Calculated properties

With PBE+D3(BJ), we obtain for Ga4TeSe3 (space group P3m1) (-1.5% uniaxial strain along [1-100]) an electron band mass of 0.10 m0.
Calculations on Ir5Ni3Ge4 (space group Pmm2) (at 4 GPa) with revPBE yield a density of states within about 0.4 eV of the Fermi energy of 0.571 states/eV per atom.
Calculations on a sheet of VOBr (+4% biaxial strain in its plane) with r²SCAN yield a magnetic moment per atom of 0.67 μB/atom.
Calculations on an isolated sheet of ZrSnS4 (biaxial in-plane strain ε = +0.5%) with HSE06@PBE yield an E_vac − E_CBM of 6.00 eV.
With MACE-MPA-0 (machine-learned potential), we obtain for PbCaZr2O6 (space group No. 65) a K_0 of 150 GPa.
Calculations on BaPbZrHfO6 (space group No. 25) (at the lattice parameters of BaPbZrTiO6) with GGA-PBE yield an electron band mass of 0.58 m0.
With GGA-PBEsol, we obtain for SnGeSiSe6 (space group No. 3) (+1.6% biaxial strain parallel to (100)) a calculated energy band gap of 0.24 eV.
Calculations on ScInSi2O7 (space group No. 15) with GGA-PBEsol yield a volume of 11.8 Å3/atom.
With rev-vdW-DF2, we obtain for SnGe3S2Se2 (space group No. 6) (+0.8% biaxial strain parallel to (001)) an elastic strain energy of 0.759 meV per atom and an average in-plane normal stress (+ tensile, − compressive) of 0.690 GPa.
Calculations on MnS2 (space group No. 205) with r²SCAN yield a volume of 14.0 Å3/atom.
Calculations on cubic HfO2 (space group No. 225) (at 4 GPa) with HSEsol yield a calculated min. direct gap of 5.339 eV. Measurements on HfO2 (monoclinic, P21/c) at ambient pressure find a smallest direct gap of 5.61 eV (powder, 300 K, diffuse reflectance).
Calculations on Ti8Al2C3N3 (space group No. 164) with LDA yield a calculated energy band gap of 0.00 eV.
With HSE03, we obtain for KInF4 (space group I-4m2) (on the lattice of KGaF4) a calculated min. direct gap of 5.916 eV.
With SevenNet-0 (machine-learned potential), we obtain for C14 Laves phase NbFe2 (space group No. 194) (-4.5% biaxial strain in (0001), no Poisson relaxation) an elastic strain energy of 63.85 meV per atom and an average in-plane normal stress (+ tensile, − compressive) of -21.48 GPa.
With PBEsol+D3, we obtain for ordered CdS0.25Te0.75 (space group No. 25) (remark: without LO-TO splitting) a top zone-centre optical mode of 279 cm^-1.
Calculations on Hf2Pt3S2Se8 (space group P-3m1) with PBE+D3(BJ) yield a formation energy of -0.82 eV per atom.